Simulation summary

Crystal; Symmetry; System; measured; Functional; Result
tetragonal strontium ruthenium hydride Sr2RuH5; No. 123; -; -; r²SCAN; "largest atomic moment 0.05 μB; magnetisation 0.05 T; size of the spin polarisation at Fermi level 47 %; lead of parallel spins over the best other order 21 meV per magnetic atom"
tetragonal aluminum vanadium oxide AlVO4; No. 82; temperature: 1200; -; PET-MAD, by classical dynamics at 300 K; linear thermal expansion at 300 K in dynamics under a universal potential -9.2 10⁻⁶/K
tetragonal radium barium iodide Ra2BaI6; No. 139; -; -; r²SCAN; electronic permittivity by r2SCAN 3.51
U2O5; Cm; -; -; r²SCAN+U; formation energy -3.24 eV per atom
KAg3S2; C2/m; -; -; r²SCAN; electronic permittivity by r2SCAN 6.92
hexagonal intermetallic LaFe2Co3; No. 191; -; -; GGA-PBE; formation energy -0.05 eV per atom
trigonal Mg3O(OH)4; No. 164; -; -; HSE; calculated least direct gap 5.63 eV
defect chalcopyrite HgAl2Se4; No. 82; -; HgAl2Se4 (spinel, Fd-3m): density 6.06 g/cm³ (metastable high-pressure phase, X-ray density); r²SCAN; "density 5.19 g/cm³; energy above competing phases -36 meV/atom; cohesive energy 3.37 eV/atom"
rhombohedral K2Al2As2O7; No. 166; -; -; HSE; calculated band gap 5.81 eV
tetragonal lithium strontium titanium oxide Li2SrTiO4; No. 121; -; -; HSE; calculated band gap 6.58 eV
SrMn4Sb5; P-6m2; -; -; r²SCAN; "density 6.22 g/cm³; energy above competing phases 70 meV/atom; cohesive energy 3.12 eV/atom; states at Fermi level 0.32 per eV per atom"
tetragonal nickel beryllium germanide Ni4BeGe; No. 123; -; -; r²SCAN; volume 10.2 Å³ per atom
hexagonal thorium zinc germanide ThZnGe; No. 194; -; -; GGA-PBE; "density 9.39 g/cm³; energy above competing phases -59 meV/atom; cohesive energy 4.32 eV/atom; states at Fermi level 0.23 per eV per atom"
rhombohedral lithium tin chloride LiSnCl3; No. 161; -; -; HSEsol; net magnetic moment 0.00 μB per atom
tetragonal europium hafnium oxide Eu2Hf2O7; No. 115; -; -; r²SCAN; formation energy -3.26 eV per atom
A15 Ti3Ir; -; -; -; GGA-PBE; net magnetic moment 0.00 μB per atom
triclinic CuWO4; P-1; -; band gap 2.3 eV (triclinic, wolframite-related, 300 K, optical absorption); r²SCANh; "band gap by r2SCANh 2.73 eV; excess of the least direct gap over the band gap by r2SCANh 0.06 eV"
rhombohedral intermetallic La2Co14Zn3; No. 160; -; -; r²SCAN; volume 13.6 Å³ per atom
Mn2NiPtSb2; P-4m2; -; -; r²SCAN; "density 9.07 g/cm³; energy above competing phases 9 meV/atom; cohesive energy 4.13 eV/atom; states at Fermi level 0.30 per eV per atom"
rhombohedral sodium scandium titanium oxide NaScTi2O6; No. 146; -; -; HSE; calculated band gap 4.89 eV
monoclinic chromium osmium bromide CrOsBr8; No. 3; -; -; r²SCAN+rVV10; "largest atomic moment 2.70 μB; magnetisation 0.00 T; lead of parallel spins over the best other order -47 meV per magnetic atom"
NaHgCl3; Pnma; -; -; HSE; calculated least direct gap 4.00 eV
rhombohedral intermetallic Y2Pt3Al; No. 166; -; -; r²SCAN; volume 18.5 Å³ per atom
orthorhombic vanadium molybdenum tin hydride V2MoSnH; No. 40; -; -; r²SCAN; "shear modulus 99 GPa; Young's modulus 254 GPa"
rhombohedral Y2Co17; -; -; Y2Co17 (phase not stated): density 8.03 g/cm³; r²SCAN; "density 8.21 g/cm³; energy above competing phases -14 meV/atom; cohesive energy 4.73 eV/atom; states at Fermi level 0.89 per eV per atom"
monoclinic sodium aluminum chromium oxide Na5Al3Cr2O10; No. 12; -; -; r²SCAN+U; "largest atomic moment 2.45 μB; magnetisation 0.00 T; lead of parallel spins over the best other order -10 meV per magnetic atom"
orthorhombic osmium fluoride OsF5; No. 20; -; -; r²SCAN+rVV10; "largest altermagnetic splitting 0.06 eV; mean altermagnetic splitting 0.013 eV; lead of the best altermagnetic order over the best other 0.3 meV per magnetic atom"
rock-salt PbSe; Fm-3m; -; smallest direct gap 0.29 eV (rocksalt, 300 K); r²SCAN; calculated least direct gap 0.66 eV
Bi25O24Cl27; Cm; -; -; r²SCAN+rVV10; net magnetic moment 0.00 μB per atom
monoclinic MnSnO2(OH)2; No. 7; -; -; r²SCAN+rVV10; "largest atomic moment 4.12 μB; magnetisation 0.00 T; lead of parallel spins over the best other order -23 meV per magnetic atom"
orthorhombic potassium lithium indium phosphide K2LiInP2; No. 72; -; -; r²SCAN+rVV10; calculated band gap 1.75 eV
trigonal strontium cadmium phosphide SrCd2P2; No. 164; -; -; r²SCAN; "density 5.18 g/cm³; energy above competing phases -92 meV/atom; cohesive energy 2.89 eV/atom"